Formula, Space group, System, Theory, Remark, Volume [A^3/atom], experiment
MnCoSn2, P6/mmm, spins parallel, r2SCAN, doubtful: the cell may not be fully relaxed, 18, -
orthorhombic molybdenum vanadium selenide (Mo3VSe8), Pmm2, -, r2SCAN+rVV10, -, 20, -
trigonal FeO6PbTe, P312, -, PET-OMat-S (machine-learned potential), doubtful: it relaxed to a cell whose proportions differ from the given one's by over 8%, 14, -
Ca2RuAuO6, R3, -, PBEsol, -, 12, -
GeBi2Te4, R-3m, +2% biaxial strain in the (10-10) plane, r2SCAN+rVV10, -, 33, unstrained GeBi2Te4 (R-3m): volume = 29.61 Å³/atom (diffraction)
monoclinic ClRuTe, C2/m, -, rev-vdW-DF2, -, 22, -
Zr3TiC2Ga2, P3m1, -, r2SCAN, -, 16, -
monoclinic C12H12Se4, C2/m, at p = 4.5 GPa, r2SCAN+D4, -, 10, -